First-principles data

| Crystal | Symmetry | lab value | Functional | Result |
|---|---|---|---|---|
| FeMn₃N₄ | I4̄2m, tetragonal | - | r2SCAN | shortest Mn–N bond length 1.91 Å; shortest Fe–N bond length 1.93 Å |
| Ga₄CuPdY₂ | Amm2, orthorhombic | - | r2SCAN | real part of the dielectric constant at a wavelength of 633 nm -1.8; imaginary part of the relative permittivity at 633 nm 23 |
| Tc₂CuCsO₈ | P3̄, trigonal | - | r2SCAN shifted to the HSE06 gap | calculated blueshift of the absorption onset from the bandgap 0.11 eV; lowest photon energy with direct absorption coefficient α_dir ≥ 10 μm⁻¹ 2.00 eV; direct optical absorption coefficient α at λ = 589 nm 6.4 per μm; theoretical maximum power conversion efficiency of a 0.5 μm thick solar cell from direct absorption 20.7 % |
| KLaI4 | P2/m | - | r2SCAN+rVV10 shifted to the HSE06 gap | refractive index (589 nm, 53° from c) 1.95; refractive index nb at 589 nm 2.00; refractive index for 589 nm light polarised at an angle of 32° to the a-axis 2.06 |
| Ru₂FrO₈ | R3̄m, rhombohedral | - | r2SCAN | ħω_p (intraband, unscreened) 0.75 eV; lowest plasmon energy ħω_pl 0.53 eV; spectral width of the transmission window above the plasmon 2.46 eV; solar absorptance at zero transmittance 84 %; visible light transmittance of a 10 nm film 93 %; width of the hyperbolic frequency range 0.02 eV |
| Mg6ZnIn2 | P-62m | - | r2SCAN | zinc 3d occupation number per atom 10; occupied Zn 3d band centre relative to EF -7.59 eV; indium 5s occupation number per atom 1.6; occupied In 5s band centre relative to EF -5.65 eV; indium 5p occupation number per atom 3.5; occupied In 5p band centre relative to EF -2.55 eV |
| Ga₂Ba₃ | C2/c, monoclinic | - | r2SCAN | mean Bader effective charge QB of Ba 0.98 e; mean Bader effective charge QB of Ga -1.48 e |
| CaIrPdSn2 | P4/nmm | - | r2SCAN | real part of the dielectric constant at a wavelength of 633 nm -9.2; imaginary part of the relative permittivity at 633 nm 9.5 |
| Mn₆CrP₄ | P6̄m2, hexagonal | - | r2SCAN | ρλ along the worst axis 31.5 ×10⁻¹⁶ Ω m²; spin polarization P of the electric current 34 % |
| Cu₂PtMn | P4/mmm, tetragonal | - | r2SCAN | intraband plasma frequency 5.62 eV; rms Fermi velocity ⟨v_F²⟩^(1/2) 8.76 ×10⁵ m/s; ρ0λ product 14.6 ×10⁻¹⁶ Ω m²; lowest plasma frequency ωp 5.54 eV; ωp,max 5.66 eV; resistivity scaling figure of merit ρλ for the best axis 13.6 ×10⁻¹⁶ Ω m² |
| Ga₃Os | P4₂/mnm, tetragonal | formation enthalpy = -0.284 eV/atom (298 K, direct synthesis calorimetry) | r2SCAN | energy above the hull (EAH) 0.0 meV atom⁻¹; cohesive energy (E_coh) 4.45 eV per atom; density 9.30 g cm⁻³; heat of formation with spin-orbit effects included -0.283 eV per atom |
| ordered Ba₂.₅Sr₀.₅Ga₂ | C2/m, monoclinic | - | r2SCAN | formation energy -0.34 eV per atom |
| GeSb4Te4 | P-3m1 | - | r2SCAN+rVV10 | imaginary part of the interband dielectric function at 3 eV 12; imaginary part of the interband dielectric function at 5 eV 3.3 |
| CaBaGeS₄ | P2₁/m, monoclinic | - | r2SCAN+rVV10 | shortest Ge–S bond length 2.18 Å; shortest Ca–S bond length 2.84 Å; shortest Ba–S bond length 3.06 Å |
| Zn4Ga4Al | I4/mmm | - | r2SCAN | width of the hyperbolic frequency range 0.00 eV; interband ε2 averaged over 800–2500 nm 71 |
| Nb2Ru6B | Fm-3m | - | r2SCAN | atomic volume 13.7 Å³ per atom |
| Bi₂DyK₃Se₆ | C2/m, monoclinic | - | r2SCAN+rVV10 | electron effective mass along a 0.35 m₀; effective electron mass in the b direction 0.36 m₀; effective mass of electrons along the ab-plane normal 8.7 m₀ |
| Co₆MgAs₃P | P6̄m2, hexagonal | - | r2SCAN | K0 169 GPa |
| Fe4Rh4Pt5 | I4/m | - | r2SCAN | DOS at the Fermi level 0.77 per eV per atom |
| Pd₃NiCaO₈ | R3̄m, rhombohedral | - | r2SCAN+U shifted to the HSE06 gap | lowest photon energy with direct absorption coefficient α_dir ≥ 1 μm⁻¹ 3.22 eV; calculated blueshift of the absorption onset from the bandgap 0.30 eV; lowest photon energy with direct absorption coefficient α_dir ≥ 10 μm⁻¹ 3.55 eV; direct optical absorption coefficient α at λ = 589 nm 0.00 per μm; theoretical maximum power conversion efficiency of a 0.5 μm thick solar cell from direct absorption 2.5 % |
| SrNiPdIn5 | Imm2 | - | r2SCAN | K0 66 GPa |
| rubidium hexachlorouranate(IV) | C2/m, monoclinic | - | r2SCAN+U | calculated direct band gap 1.90 eV; calculated energy gap including spin-orbit interaction 1.66 eV |
| C₁₀H₆N₄O₅Zn | P1̄, triclinic | - | r2SCAN+rVV10 | shortest O–H bond length 0.98 Å; shortest N–H bond length 1.02 Å; shortest C–H bond length 1.08 Å; shortest C–O bond length 1.25 Å; shortest C–N bond length 1.31 Å; distance between nearest carbon atoms 1.39 Å |
| manganese chromate | P2/c, monoclinic | MnCrO4 (Cmcm): volume = 12.84 Å³/atom (298 K, diffraction) | r2SCAN+U | atomic volume 9.3 Å³ per atom |